## Pt1 Te1 [R-3m, rhombohedral], -2.4% strain applied along the [1-100] axis
HSE06+D3(BJ) results
near-Fermi-level density of states (DOS, window half-width ≈ 0.2 eV): 0.370 states/eV per atom
average electron speed at the Fermi level: 10.08 10⁵ m/s
elastic strain energy: 3.386 meV atom⁻¹
uniaxial stress (+ tensile, − compressive): -2.128 GPa

## Al1 As1 Ga2 In1 N3 [Cm, monoclinic]
PBEsol+SOC results
remark: doubtful: the gap is so narrow that the bands may be crossed or inverted
calculated minimum vertical band gap: 0.099 eV

## α-Co [P6_3/mmc, hexagonal], -1% strain applied along the [1-100] axis
r2SCAN results
mean atomic volume: 10.6 A^3/atom
observed: unstrained Co (P63/mmc): volume = 11.08 Å³/atom (diffraction)

## CsCl-type RuSi
r2SCAN results
mean atomic volume: 12.4 A^3/atom

## Ga1 H5 K2 [P4/mmm, tetragonal]
HSE06 results
calculated minimum vertical band gap: 2.501 eV

## Cd1 Hg1 Se4 Zn2 [R3m, rhombohedral]
LDA results
E_f: -0.48 eV per atom

## YTeF [Cmcm]
LDA results
calculated electronic band gap: 1.21 eV

## As2 Ga4 In1 P3 [Imm2, orthorhombic]
PET-OMAD-S (machine-learned potential) results
mean atomic volume: 22.1 A^3/atom

## CuTi2As3 [P-4m2]
HSE06 results
frequency of the lowest Γ-point optical mode (negative values denote imaginary frequencies): 84.82 cm⁻¹

## Lu3ScS8 [P1]
PBEsol results
remark: without LO-TO splitting
highest-frequency Γ mode without LO–TO splitting: 510 cm⁻¹

## Al1 Pd1 Te4 [C2/m, monoclinic], (001) biaxial strain, ε = -0.8%
r2SCAN results
maximum distance from Te to its first-shell neighbors: 2.773 Å

## Hg1 Nb1 Rh2 [I4/mmm, tetragonal], +2% biaxial strain in (001), no Poisson relaxation
r2SCAN results
remark: without LO-TO splitting
highest-frequency Γ mode without LO–TO splitting: 167 cm⁻¹

## Au1 Hf2 Mo1 [P4/mmm, tetragonal]
HSE12s results
near-Fermi-level density of states (DOS, window half-width ≈ 0.2 eV): 0.649 states/eV per atom
average electron speed at the Fermi level: 4.402 10⁵ m/s

## Mg3 Se4 Sn1 [P4/mmm, tetragonal]
PET-OMat-S (machine-learned potential) results
mean atomic volume: 23.0 A^3/atom

## TiPtCu [P-6m2]
PBEsol results
elastic stiffness constant C13: 99.17 GPa
elastic stiffness constant C33: 351.3 GPa
elastic stiffness constant C44: 18.06 GPa
Drude plasma energy ħω_p averaged over directions: 5.968 eV
basal-plane Drude plasma energy ħω_p: 5.371 eV
Drude plasma frequency for light polarized along c: 7.011 eV

## Ba2CuO2F [R-3m]
r2SCAN+D3(BJ)-ATM results
mean atomic volume: 21.2 A^3/atom

## F6 Li1 Na1 Sn1 [P312, trigonal]
PET-MAD-S 1.6 (machine-learned potential) results
E_f: -2.96 eV per atom

## Al1 As3 Ga1 In2 Sb1 [Pmm2, orthorhombic]
HSE06 results
compression modulus: 60 GPa

## Al1 Li1 O4 Zn2 [I-42m, tetragonal]
MACE-MPA-0 (machine-learned potential) results
mean atomic volume: 11.5 A^3/atom

## Cu1 P1 Se1 [Pmn2_1, orthorhombic]
MACE-MPA-0 (machine-learned potential) results
remark: without LO-TO splitting
highest-frequency Γ mode without LO–TO splitting: 302 cm⁻¹

## Hf4Ga2CN [P-3m1]
PET-MAD-S 1.6 (machine-learned potential) results
remark: without LO-TO splitting
highest-frequency Γ mode without LO–TO splitting: 590 cm⁻¹

## Al3 Ga1 In1 N5 [R3m, rhombohedral]
AK13 results
calculated electronic band gap: 1.74 eV

## SrAl2O4 [Pnma]
HSE06 results
mean atomic volume: 10.1 A^3/atom
observed: SrAl2O4 (P21): volume = 13.71 Å³/atom (diffraction)

## Mg1 Se2 Te2 Zn3 [P3m1, trigonal], (0001) biaxial strain, ε = -1.2%
HSE06 results
calculated minimum vertical band gap: 1.645 eV
elastic strain energy: 2.382 meV atom⁻¹
mean in-plane stress (negative in compression): -1.195 GPa

## Al2 Cu1 Pd1 Zr2 [C2/m, monoclinic]
optB88-vdW results
remark: doubtful: a missing or small moment may come from starting with too little spin, or none
near-Fermi-level density of states (DOS, window half-width ≈ 0.4 eV): 1.000 states/eV per atom
largest local spin magnetic moment μ_spin: 0.000 μB

## Al1 In3 N7 Sc3 [R3m, rhombohedral]
r2SCAN results
frequency of the lowest Γ-point optical mode (negative values denote imaginary frequencies): 69.24 cm⁻¹
mean κ_lat (T = 300 K): 6.187 W m⁻¹ K⁻¹
in-plane (⊥ c) lattice thermal conductivity at 300 K: 6.478 W m⁻¹ K⁻¹
mean κ_lat of the monoisotopic crystal at T = 300 K: 6.191 W m⁻¹ K⁻¹

## Pb2Sn2S3Te [Cm]
MACE-MPA-0 (machine-learned potential) results
mean atomic volume: 28.6 A^3/atom

## ordered Hf0.8Zr0.2 [I4/m, tetragonal], cell parameters taken from Sc4Zr
r2SCAN results
near-Fermi-level density of states (DOS, window half-width ≈ 0.2 eV): 1.399 states/eV per atom
Drude plasma energy ħω_p averaged over directions: 4.359 eV
basal-plane Drude plasma energy ħω_p: 4.512 eV
Drude plasma frequency for light polarized along c: 4.035 eV
orientation-averaged ρλ product: 10.07 10⁻¹⁶ Ω m²
basal-plane ρλ: 9.529 10⁻¹⁶ Ω m²

## Ba1 Sc1 Sn1 [P4/nmm, tetragonal]
PBEsol results
elastic stiffness constant C33: 44.29 GPa
elastic stiffness constant C44: 12.68 GPa
Drude plasma energy ħω_p averaged over directions: 2.396 eV
basal-plane Drude plasma energy ħω_p: 2.274 eV
Drude plasma frequency for light polarized along c: 2.623 eV
orientation-averaged ρλ product: 20.66 10⁻¹⁶ Ω m²

## F1 H2 K3 [P-3m1, trigonal]
r2SCAN+D3(BJ)+SOC results
effective mass of electrons: 0.57 m0

## Ba1 N2 Zr1 [P4/nmm, tetragonal]
PET-OMat-S (machine-learned potential) results
mean atomic volume: 18.6 A^3/atom

## CdY2ScC [P4/mmm]
r2SCAN results
calculated electronic band gap: 0.00 eV